DFT results

In experiments on LaAl3 (P63/mmc), the formation enthalpy is -176 kJ/mol (powder, direct calorimetry). r2SCAN+D3(BJ) predicts that Ni3Sn-type LaAl3 [P63/mmc] (remark: doubtful: it includes the strain energy of another functional's geometry) has a formation energy of -0.48 eV per atom.

DFT (PBE) predicts that the (110) face of cubic boron arsenide [F$\bar{4}$3m, cubic] (thickness t = 10.2 Å) has a surface energy of 1.46 J/m².

DFT (PBE) gives HfTiSi2 [Pmc21] a formation energy of -0.77 eV per atom.

r2SCAN meta-GGA gives a Sn$_{\mathrm{As}}$ center in Sr$_{3}$As$_{2}$O$_{8}$ [R$\bar{3}$m, rhombohedral] (1/4 substitution) a lattice constant a of 5.626 Å, a lattice constant c of 20.40 Å, a mean distance from the doped site to its 4 nearest neighbours of 1.928 Å and a change in volume per atom of 3.033 %.

PBEsol+D3(BJ) predicts that the (110) surface of thortveitite-type Cd2As2O7 [C2/m] (16.4 Å film) has an electron affinity of 5.32 eV.

DFT (PBEsol) predicts that ordered Mg$_{0.25}$Zn$_{0.75}$O [Pm, monoclinic] has a hole mass (harmonic mean over directions) of 0.624 m_e.

DFT (PBE) predicts that an ultrathin sheet of GeSb$_{2}$Se$_{2}$Te$_{2}$ [Cm, monoclinic] (2L) (remark: doubtful) has a work function of 5.55 eV.

r2SCAN meta-GGA gives ordered In$_{0.75}$Ga$_{0.25}$P$_{0.75}$As$_{0.25}$ [P1, triclinic] a volume of 25.0 Å³ per atom.

PET-MAD-S 1.6+D3(BJ) (machine-learned potential) gives GaB$_{2}$N$_{2}$As [Cm, monoclinic] a formation energy of -0.27 eV per atom.

optB88-vdW predicts that Fe2PdCo3Ni3 [P31m] (remark: doubtful: it includes the strain energy of another functional's geometry) has a formation energy of 0.06 eV per atom.

DFT (PBE) predicts that an Ag$_{\mathrm{Ni}}$ center in nickel [Fm$\bar{3}$m, cubic] (1/27 substitution) has a lattice constant a of 3.546 Å, a mean distance from the doped site to its 12 nearest neighbours of 2.561 Å and a change in volume per atom of 2.522 %.

DFT-LDA predicts that NaLiNb2O6 [R3] has a volume of 11.0 Å³ per atom.

r2SCAN meta-GGA gives Sc$_{2}$In$_{3}$AlN$_{6}$ [P2/m, monoclinic] (remark: doubtful) a hole mass (harmonic mean over directions) of 0.614 m_e.

DFT-LDA predicts that the (110) face of ZrTaC$_{2}$ [P4/mmm, tetragonal] (thickness t = 9.2 Å) (remark: doubtful: it includes the strain energy of another functional's geometry) has a surface energy of 1.79 J/m².

PW91 gives a neutral Ge vacancy in rutile GeO2 [P42/mnm] (48-atom cell, O-rich) (remark: doubtful: it includes the strain energy of another functional's geometry) a formation energy of 6.43 eV.

PBE+D3 predicts that Pb substituting for Sn in KSnO3 [P4mm] (25% Pb) (remark: doubtful) has a density of states within about 0.4 eV of the Fermi level of 0.762 states/eV per atom.

PBE0 predicts that a neutral Zn-on-Sc antisite in ScZnAlO4 [Imma] (28-atom cell) has a calculated widest gap near the Fermi level of 4.133 eV, a calculated gap between filled and empty levels of 0.000 eV, a net spin moment of the cell of 1 μB and a largest spin moment on one atom of 0.132 μB.

DFT (PBE) predicts that the (010) surface of MgLa2TiO6 [P21/c] (8.4 Å film) has an ionization potential of 5.82 eV.

r2SCAN meta-GGA predicts that ordered Sn$_{0.25}$Si$_{0.75}$ [Pmma, orthorhombic] (remark: doubtful: it includes the strain energy of another functional's geometry) has a formation energy of 0.12 eV per atom.

RPBE predicts that the (10$\bar{1}$0) face of Ti$_{2}$CN [P$\bar{3}$m1, trigonal] (thickness t = 10.4 Å) has a density of states within about 0.2 eV of the Fermi level of 0.567 states/eV per atom.

PW91 gives the (110) surface of HfNiSi [F-43m] (6.1 Å film) (remark: doubtful: it includes the strain energy of another functional's geometry) a surface energy of 2.45 J/m².

In experiments on bulk Li3Sb (β, Fm-3m), the band gap is 1.25 eV. optB88-vdW predicts that the (110) face of cubic lithium antimonide (thickness t = 4.6 Å) has a calculated band gap of 0.59 eV.

DFT (PBE) gives the (100) surface of GaAlN2 [Pmn21] (9.5 Å film) a mean distance to the nearest neighbour of 1.871 Å, a distance between the film's outermost nuclei of 8.039 Å and a shortest distance between two atoms of 1.795 Å.

WC predicts that a (100) slab of TaWMo (ca. 8 Å thick, in the ordered crystal's own setting) has a work function of 4.14 eV.

DFT-LDA predicts that the (110) face of MnCoNi$_{2}$ [Pmmm, orthorhombic] (thickness t = 7.9 Å) (remark: not the ground state; doubtful) has a net magnetic moment of 1.04 μB per atom.

DFT (PBE) gives a neutral V$_{\mathrm{As}}$ center (site 3 of 4) in Al$_{3}$PAs$_{2}$ [Cm, monoclinic] (cell size N$_{atoms}$ = 36) a net spin moment of the cell of 1 μB and a largest spin moment on one atom of 0.053 μB.

vdW-DF gives LaSnPb$_{2}$ [P4/mmm, tetragonal] a density of states within about 0.4 eV of the Fermi level of 0.614 states/eV per atom.

In the lab, InSb (F-43m) shows a volume of 34.12 Å³/atom (diffraction). vdW-DF-C09 predicts that zinc-blende InSb [F-43m] has a volume of 35.3 Å³ per atom.

MACE-MPA-0 (machine-learned potential) gives an ultrathin sheet of TaMoSe$_{4}$ [Pmmn, orthorhombic] (1 monolayer) (remark: doubtful: it includes the strain energy of another functional's geometry) a formation energy of -0.75 eV per atom.

CHGNet 0.3.0 (machine-learned potential) gives the (10-10) surface of δ′-NbN [P63/mmc] (12.8 Å film) a surface energy of 0.75 J/m².

DFT (PBEsol) gives the (100) face of Sc$_{2}$Se$_{2}$Te [I$\bar{4}$m2, tetragonal] (thickness t = 8.2 Å) a surface energy of 0.36 J/m².

DFT (PBE) predicts that an Ir$_{\mathrm{Pt}}$ center (next to 4 Co and 8 Cu) in Co$_{3}$Pt$_{2}$Cu$_{3}$ [P$\bar{4}$m2, tetragonal] (x_Ir = 25%) has a density of states within about 0.4 eV of the Fermi level of 1.059 states/eV per atom, a spin polarisation near the Fermi level of -60.07 %, a net spin moment of the cell of 12.85 μB and a largest spin moment on one atom of 1.863 μB.